DFT results

crystal  space group  system  method  remark  result  expt.
orthorhombic ordered Hf0.5Zr0.25Ti0.25O2  Pmm2  under 10 GPa pressure  GGA-PBE  -  first-shell Ti bond distance (max.) 1.984 angstrom; (V − V0)/V0 -5.161 %  -
orthorhombic TaRuP2  Pmm2  -  PET-MAD-S 1.6 (machine-learned potential)  -  cell volume per atom 15 Å^3/atom  -
rhombohedral SrSc2TiO6  R32  -  r²SCAN  -  cell volume per atom 13 Å^3/atom  -
rhombohedral YBO3  R-3c  -  GGA-PBE  -  average electron effective mass 0.77 m_e  -
orthorhombic ordered Sn0.5Si1.5GeC  Amm2  -  PBE+D3  -  density of states N(E) averaged over approximately EF ± 0.2 eV 0.209 states/eV per atom  -
pyrochlore Bi2Sn2O7  Fd-3m  +4.5% biaxial strain in the (001) plane  GGA-PBEsol  -  total energy per atom referenced to zero strain 45.25 meV atom⁻¹; average in-plane stress (tensile positive) 11.54 GPa  -
rhombohedral Mo2RhNiAl4  R-3m  under 12 GPa pressure  r²SCAN+rVV10  -  density of states N(E) averaged over approximately EF ± 0.2 eV 0.949 states/eV per atom  -
tetragonal Sr3FeTeO7  I4mm  -  GGA-PBE  -  magnetic moment 0.4 Bohr magnetons per atom  -
monoclinic ordered InAl0.5Ga0.5O3  Cm  -  GGA-PBE  -  cell volume per atom 12 Å^3/atom  -
orthorhombic ordered Mg0.4Cd0.6O  Imm2  -  GGA-PBEsol  -  cell volume per atom 14 Å^3/atom  -
rhombohedral Tl2CrI6O18  R-3  -  PBE+U  -  max. atomic spin moment ms 2.230 μB  -
tetragonal ordered SnSe0.5Te0.5  P4/mmm  -  r²SCAN  -  formation energy per atom -0.3 eV atom⁻¹  -
orthorhombic AuCuSn2  Imm2  -1.5% [010] uniaxial strain, lateral dimensions fixed  GGA-PBEsol  -  density of states N(E) averaged over approximately EF ± 0.2 eV 0.303 states/eV per atom; total energy per atom referenced to zero strain 2.798 meV atom⁻¹; longitudinal stress in uniaxial tension (+) or compression (−) -2.760 GPa  -
orthorhombic ordered Hf0.75Ti0.25N  Cmmm  +1% (100) biaxial strain  MACE-MPA-0 (machine-learned potential)  -  total energy per atom referenced to zero strain 3.279 meV atom⁻¹; average in-plane stress (tensile positive) 4.616 GPa  -
WC-type MoN  -  -2% (10-10) biaxial strain  GGA-PBE  -  density of states N(E) averaged over approximately EF ± 0.2 eV 0.537 states/eV per atom; average vF 6.264 10⁵ m/s; total energy per atom referenced to zero strain 20.09 meV atom⁻¹; average in-plane stress (tensile positive) -16.08 GPa  -
monoclinic Ti2HfO5  Cm  +2.4% (001) biaxial strain  LDA  doubtful: it includes the strain energy of another functional's geometry  total energy per atom referenced to zero strain 23.91 meV atom⁻¹  -
Dion–Jacobson layered perovskite CsLaNb2O7  -  [001] axis strained uniaxially by +0.75%  MACE-MPA-0 (machine-learned potential)  -  total energy per atom referenced to zero strain 0.201 meV atom⁻¹; longitudinal stress in uniaxial tension (+) or compression (−) 0.517 GPa  -
hexagonal MnBi  P6_3/mmc  -  GGA-PBEsol  -  magnetic moment 1.7 Bohr magnetons per atom  saturation moment per atom = 1.92 μB (NiAs type, low-temperature phase)
trigonal Zn2NCl  P3m1  +2% (0001) biaxial strain  PBE+D3(BJ)  -  total energy per atom referenced to zero strain 7.414 meV atom⁻¹; average in-plane stress (tensile positive) 3.512 GPa  -
tetragonal Rb4HCl3  P4/mmm  -  PBEsol+D3  -  cell volume per atom 34 Å^3/atom  -
MnFeNi  P3m1  -2.25% uniaxial strain along [0001], other dimensions held  GGA-PBE  -  density of states N(E) averaged over approximately EF ± 0.2 eV 1.234 states/eV per atom; average vF 2.874 10⁵ m/s; total energy per atom referenced to zero strain 9.844 meV atom⁻¹; longitudinal stress in uniaxial tension (+) or compression (−) -13.39 GPa  -
monoclinic PdNiGe2  P2_1/m  +4.5% (010) biaxial strain  PET-OMAD-S (machine-learned potential)  -  cell volume per atom 15 Å^3/atom  -
tetragonal SnSrTi2O6  P4/mmm  -  PW91  -  calculated smallest valence-to-conduction band gap at the same k-point 1.708 eV  -
CaAl2HfO6  R32  -  MACE-MPA-0 (machine-learned potential)  without LO-TO splitting  highest-frequency Γ mode without LO–TO splitting 777 cm⁻¹  -
orthorhombic AgBiO2  Pmc2_1  -1% (001) biaxial strain  GGA-PBE  -  first-shell Ag bond distance (max.) 2.544 angstrom  -
orthorhombic CuInPI  I2_12_12_1  -  PET-OMat-S (machine-learned potential)  -  formation energy per atom -0.2 eV atom⁻¹  -
WReS3Te  P3m1  -  LDA  -  density of states N(E) averaged over approximately EF ± 0.2 eV 0.365 states/eV per atom  -
cubic LaCd3  Fm-3m  under 3 GPa pressure  GGA-PBEsol  -  density of states N(E) averaged over approximately EF ± 0.2 eV 0.403 states/eV per atom; average vF 7.416 10⁵ m/s  -
cubic ZrCo2  Fd-3m  at the lattice parameters of ZrW2  vdW-DF  -  density of states N(E) averaged over approximately EF ± 0.2 eV 1.749 states/eV per atom; spin polarisation of the electronic states near the Fermi level -50.49 %; max. atomic spin moment ms 1.308 μB  -
orthorhombic ordered W0.25Mo0.75Se2  Pmm2  -  rev-vdW-DF2  -  crystal density 7.438 g/cm3; avg. NN distance rNN 2.541 angstrom; lattice parameter along the a axis 3.303 angstrom; lattice parameter b 13.04 angstrom; c 5.721 angstrom; average of the 3 shortest interatomic distances from the Se site 2.541 angstrom  -
L10 FePt  P4/mmm  under 10 GPa pressure  WC  -  density of states N(E) averaged over approximately EF ± 0.2 eV 0.597 states/eV per atom; average vF 5.363 10⁵ m/s; spin polarisation of the electronic states near the Fermi level -34.83 %; max. atomic spin moment ms 2.858 μB  FePt (P4/mmm): ordered moment = 2.8 μB (for Fe, by neutron diffraction, on a bulk sample)
cubic ordered CsI0.5Br0.5  Fm-3m  +1.6% (001) biaxial strain  GW (G0W0@PBE)  -  calculated smallest valence-to-conduction band gap at the same k-point 6.100 eV  -